Computed values

r²SCAN run on Hg2Tl4SeTe (P2/m) finished: incompressibility = 18 GPa
HSE run on Pb₄MgSeTe₄ (I4/mmm), constrained to the Pb₄CdSeTe₄ lattice finished: calculated minimum direct band gap = 1.404 eV, median ħω of optical transitions = 2.669 eV
rev-vdW-DF2 run on Ga₅Al₃Te₃Se₅ (P3m1), +3.6% shear, axes [112̄0] and [11̄00] (remark: doubtful: the gap is so narrow that the bands may be inverted) finished: average electron effective mass = 0.12 mₑ
DFT-LDA run on Mg5S4Te (I-4) finished: average volume per atom = 24.1 Å^3/atom
HSE06+D3 run on C₅H₃I₂N (Fmm2), 1 GPa finished: calculated energy band gap = 3.91 eV
LDA+SOC run on VFe2 (I4/mmm) (remark: doubtful) finished: density of states within about 0.2 eV of the Fermi energy = 0.780 states/eV per atom, highest spin magnetic moment among all atomic sites = 1.939 μ_B, magnitude of the largest atomic orbital magnetic moment = 0.044 μ_B
PBEsol+DMFT run on VSn₂S₃Te₂Se (Cm) finished: largest lasting magnetic moment of any d shell in the paramagnetic regime = 1.316 μ_B, largest instantaneous d-shell moment m_inst = 2.109 μ_B, QP mass enhancement = 2.257
HSE03 run on In3AlN2P2 (Pmm2) finished: calculated energy band gap = 0.00 eV
HSE run on Fe₂PtAlC (P4/mmm) finished: calculated energy band gap = 0.00 eV
DFT-LDA run on L12 FePt₃ (Pm3̄m), under biaxial strain of +0.8% in the (001) plane (remark: not the ground state) finished: average volume per atom = 14.1 Å^3/atom [measured: unstrained FePt3 (Pm-3m): volume = 14.42 Å³/atom (diffraction)]
PBE0 run on LiNbO3-type zinc metagermanate finished: calculated energy band gap = 4.33 eV
r²SCAN run on Hf₃Al₅ (Pmmm), constrained to the Hf₃Ga₅ lattice finished: density of states within about 0.2 eV of the Fermi energy = 0.450 states/eV per atom
HSE run on Hf₄C₃O (Cmmm) finished: density of states within about 0.2 eV of the Fermi energy = 0.182 states/eV per atom
SCAN run on W₃ReO₁₂ (I4mm) (remark: doubtful: it includes the strain energy of another functional's geometry) finished: heat of formation = -2.08 eV/atom
DFT-LDA run on Rb2NaP (P63/mmc) finished: calculated minimum direct band gap = 0.367 eV
HSE run on cadmium(II) oxide (R3m) finished: calculated minimum direct band gap = 1.061 eV [measured: CdO (Fm-3m): smallest direct gap = 2.35 eV (295 K)]
GGA-PBEsol run on Sc2AsSb (R-3m), +1.5% biaxial strain in the (10-10) plane, other dimensions held finished: density of states within about 0.2 eV of the Fermi energy = 0.204 states/eV per atom, average Fermi velocity = 6.430 10⁵ m/s, energy difference ΔE with respect to the unstrained lattice = 5.554 meV/atom, mean in-plane stress (negative in compression) = 2.680 GPa
MACE-MPA-0 (machine-learned potential) run on MgZn4S4Te (I-4m2) finished: average volume per atom = 22.5 Å^3/atom
BEEF-vdW run on In₃S₄ (Cmmm), uniaxial strain ε = -2% along [010] finished: average volume per atom = 23.6 Å^3/atom [measured: unstrained In3S4 (Fd-3m): volume = 22.02 Å³/atom (diffraction)]
GGA-PBEsol run on Nb3Si5C8 (P3m1), at 6 GPa finished: average volume per atom = 11.4 Å^3/atom
GGA-PBEsol run on MgVBr₆ (R3̄) finished: average volume per atom = 25.3 Å^3/atom
r²SCAN run on PtAu5 (P-62m), -2% uniaxial strain along [1-100] finished: average volume per atom = 17.1 Å^3/atom
CHGNet 0.3.0 (machine-learned potential) run on Sr₂La₂ZnW₂O₁₂ (R3̄) finished: incompressibility = 86 GPa
TM run on MoIrNi (P2₁/m) finished: density of states within about 0.2 eV of the Fermi energy = 0.766 states/eV per atom